At the DFT-PBEsol level, a two-dimensional crystal of copper aluminum sulfide (CuAl₂S₄) (remark: doubtful) shows a work function of 6.73 eV. At the DFT-PBE level, the (110) surface of RhNiAl2 (P4/mmm) (6.3 Å film) shows a work function of 4.74 eV. At the DFT-PBEsol level, a sheet of graphite (C) (P63/mmc) (2 layers) (remark: doubtful) shows a work function of 4.36 eV. As measured, C (graphene monolayer, P63/mmc) has a work function of 4.63 eV (monolayer, ultraviolet photoelectron spectroscopy). At the rSCAN level, a sheet of Ge2P2Te (P-3m1) (1 layer) shows a work function of 5.06 eV. At the DFT-PBEsol level, the monoclinic WMoGe₂Si₂(110) surface (C2/m) (film thickness 9.0 Å) shows a work function of 4.95 eV. At the DFT-PBE level, the orthorhombic intermetallic ScTaAl₂(100) surface (Pmn2₁) (film thickness 5.7 Å) shows a work function of 3.39 eV. According to DFT-PBE, the (010) face of orthorhombic niobium tantalum silicide (NbTaSi₂) (Amm2) (film thickness 8.2 Å) has a work function of 4.05 eV. According to optB86b-vdW, the (110) surface of IrNi2Cu (Pmmm) (8.5 Å film) (remark: doubtful) has a work function of 5.38 eV. According to PBE+D3, a (001)-cut slab of cadmium oxide (CdO) (approx. thickness 12 Å, Zn instead of the outermost Cd) (remark: doubtful) has a work function of 5.88 eV. At the DFT-PBEsol level, the (11-20) surface of ZrN (P63/mmc) (11.1 Å film) shows a work function of 3.74 eV. In the lab, ZrN (Fm-3m) shows a work function of 3.9 eV. According to DFT-PBE, the (11-20) surface of HfMoCN (P3m1) (9.0 Å film) has a work function of 4.02 eV. According to DFT-PBE, the (101) surface of In (I4/mmm) (16.2 Å film) has a work function of 3.63 eV. In experiments on In (tetragonal, In type, I4/mmm), the work function is 4.08 eV. At the DFT-PBE level, a (0001) film of AuAg3 (about 9 Å thick, with Pd for the outermost Ag) shows a work function of 5.11 eV. At the DFT-PBE level, the monoclinic CoPtGeSi(100) surface (P2₁) (film thickness 4.8 Å) shows a work function of 4.77 eV. At the DFT (r2SCAN) level, the orthorhombic intermetallic Ni₂CuAl(110) surface (Pmm2) (film thickness 8.3 Å) shows a work function of 4.83 eV. At the DFT (LDA) level, the Va_Sb× defect (site 1 of 2) in a sheet of GeSb₂Te₄ (28 atoms/cell) (remark: doubtful) shows a work function of 5.36 eV. According to DFT-PBE, a (101)-cut slab of intermetallic NiFe (approx. thickness 8 Å, Mn instead of the outermost Fe) has a work function of 4.65 eV. According to DFT (LDA), a (0001)-cut slab of intermetallic Li₅In₄ (thickness ≈ 9 Å, indexed as {111} in the underlying cubic cell, Cd substituted for the outermost Li) (remark: doubtful) has a work function of 4.35 eV. According to DFT-PBEsol, the (0001) surface of hcp Cu (P63/mmc) (8.3 Å film) has a work function of 4.97 eV. As measured, Cu (Fm-3m) has a work function of 4.7 eV (approximate value, photoelectric). According to DFT-PBEsol, the (110) face of cubic molybdenum cobalt silicide (MoCoSi) (F4̄3m) (film thickness 9.7 Å) has a work function of 4.77 eV. At the DFT-PBEsol level, the (001) surface of AuCuSn2 (Pnnm) (8.6 Å film) shows a work function of 4.54 eV. According to DFT-PBEsol, the (110) surface of B2 ZrRu (Pm-3m) (18.3 Å film) has a work function of 4.24 eV. According to DFT (LDA), the fluorite-type NiSi₂(110) surface (film thickness 7.7 Å) has a work function of 4.81 eV. Experiment gives NiSi2 (Fm-3m) a work function of 5.03 eV. At the DFT (r2SCAN) level, the (110) face of tetragonal zirconium tantalum carbide (ZrTaC₂) (P4/mmm) (film thickness 6.8 Å) shows a work function of 3.20 eV. According to DFT (r2SCAN), the NaCl-type HfC(001) surface (film thickness 13.9 Å) has a work function of 4.11 eV. When HfC (Fm-3m) is measured, the work function is 3.3 eV (approximate value). According to DFT-PBE, a (111)-cut slab of iridium phosphide (Ir₂P) (approx. thickness 10 Å, Ni instead of the outermost Ir) has a work function of 4.41 eV. At the DFT-PBE level, a (110) film of RuTi (about 9 Å thick) shows a work function of 4.55 eV. According to MS2, the orthorhombic TaWGeSi₃(010) surface (Amm2) (film thickness 4.6 Å) has a work function of 4.48 eV. At the DFT (r2SCAN) level, a (311)-cut slab of Rh (~11 Å thick) shows a work function of 4.86 eV. According to DFT-PBEsol, the (100) face of orthorhombic palladium indium arsenide (Pd₂InAs) (Pmn2₁) (film thickness 5.3 Å) has a work function of 4.52 eV. At the DFT (LDA) level, the monoclinic Pt₂GeSi(010) surface (P2₁/m) (film thickness 3.7 Å) shows a work function of 5.05 eV. At the DFT (r2SCAN) level, the D022 NbPd₃(100) surface (film thickness 5.9 Å) shows a work function of 4.55 eV.